GW (G₀W₀@PBE) predicts that rock-salt CdS in Fm-3m, cubic has a computed smallest direct gap of 2.911 eV. Experimentally, CdS (greenockite, P63mc) has a band gap of 2.4 eV.
LDA predicts that tetragonal Li2PCl5 in I4/m, tetragonal has a computed smallest direct gap of 0.524 eV.
RPBE predicts that rhombohedral HfZrO4 in R-3m, rhombohedral (P = 4 GPa) has a computed smallest direct gap of 3.802 eV.
PBEsol+U predicts that tetragonal LaAgTi2O6 in P4/mmm, tetragonal (+1.2% (001) biaxial strain) has a computed smallest direct gap of 2.514 eV.
LDA predicts that rhombohedral Bi2Se3 in R-3m, rhombohedral (remark: doubtful: the gap is so narrow that the bands may be crossed or inverted) has a computed smallest direct gap of 0.038 eV. As measured, Bi2Se3 (R-3m) has a band gap of 0.16 eV (layered, ambient-pressure phase, optical).
HSE06@PBE gives orthorhombic KNbWO6 in Imma, orthorhombic a computed smallest direct gap of 4.671 eV.
PBEsol predicts that orthorhombic CsPbBr3 (uniaxial strain ε = +2% along [100]) has a computed smallest direct gap of 2.872 eV.
r2SCAN+rVV10 gives tetragonal AuI in P4_2/ncm, tetragonal a computed smallest direct gap of 2.035 eV.
GW (G₀W₀@PBE) gives In3ScAl2N6 in P31m a computed smallest direct gap of 1.921 eV.
r2SCAN+D3(BJ) predicts that rhombohedral TlGaSeTe in R3m, rhombohedral has a computed smallest direct gap of 0.286 eV.
HSE06 gives hexagonal SnSiO4 in P-6m2, hexagonal a computed smallest direct gap of 4.715 eV.
HSE06@PBE predicts that monoclinic PtPdS4 in P2_1/c, monoclinic has a computed smallest direct gap of 1.902 eV.
HSE06@PBE predicts that NaLaZr2O6 in I-42m has a computed smallest direct gap of 5.709 eV.
GLLB-SC predicts that PBr3 in P63 (-0.5% biaxial strain in the (0001) plane) has a computed smallest direct gap of 4.871 eV.
HSE06@PBE predicts that monoclinic BiPO5 in Cc, monoclinic has a computed smallest direct gap of 3.526 eV.
vdW-DF predicts that trigonal WMo3S4Se4 in P3m1, trigonal (uniaxial strain ε = -3% along [11-20]) has a computed smallest direct gap of 1.185 eV.
MS2 gives orthorhombic Cu2ClBr in Amm2, orthorhombic a computed smallest direct gap of 0.989 eV.
HSE06 gives tetragonal MgPbS2 in P4/mmm, tetragonal (remark: doubtful: the gap is so narrow that the bands may be crossed or inverted) a computed smallest direct gap of 0.570 eV.
GW (G₀W₀@PBE) predicts that trigonal InAlSb2 in P3m1, trigonal has a computed smallest direct gap of 1.011 eV.
HSE06 gives PbZnSSe in R3m a computed smallest direct gap of 1.238 eV.
PBE0@PBE gives monoclinic W4S3Se4Te in Cm, monoclinic (uniaxial strain ε = -1.6% along [010]) a computed smallest direct gap of 2.439 eV.
mBJ gives Mg2Zn4SSe5 in P3m1 (+1.6% biaxial strain in the (0001) plane, other dimensions held) a computed smallest direct gap of 2.849 eV.
GW (G₀W₀@PBE) predicts that WMo3S5Se3 in Pm has a computed smallest direct gap of 1.530 eV.
PBE0@PBE predicts that monoclinic InGa3N4 in Pm, monoclinic has a computed smallest direct gap of 2.604 eV. Measurements on In0.25Ga0.75N (alloy, wurtzite, P63mc) find a band gap of 2.71 eV (film, spectroscopic ellipsometry).
PW91 predicts that a sheet of WO2 has a computed smallest direct gap of 1.877 eV.
HSE06@PBE predicts that rhombohedral SrHfCO in R3m, rhombohedral has a computed smallest direct gap of 1.847 eV.
PBE predicts that monoclinic Hf2ZrTiO8 in P2, monoclinic (uniaxial strain ε = -0.8% along [001]) has a computed smallest direct gap of 2.959 eV.
HSE03 predicts that CdI2-type MgI2 in P-3m1, trigonal (-0.8% (0001) biaxial strain) has a computed smallest direct gap of 4.585 eV.
PBE0@PBE predicts that orthorhombic SnSe in Pnma, orthorhombic has a computed smallest direct gap of 1.724 eV. Experimentally, it has a smallest direct gap of 1.07 eV (orthorhombic (GeS-type, Pnma), single crystal, 20 K, photoreflectance).
GW (G₀W₀@PBE) gives trigonal Ga2AlPAs2 in P3m1, trigonal (-0.75% (11-20) biaxial strain) a computed smallest direct gap of 1.650 eV.
r2SCAN predicts that tetragonal ZnGa2Se4 in I-4, tetragonal (same cell size and shape as CdGa2Se4) has a computed smallest direct gap of 1.666 eV. Experimentally, unstrained ZnGa2Se4 (defect chalcopyrite, I-4) has a band gap of 2.2 eV (298 K, approximate).
PBE gives HfSnS4 in P3m1 (+2% biaxial strain in the (0001) plane) a computed smallest direct gap of 1.640 eV.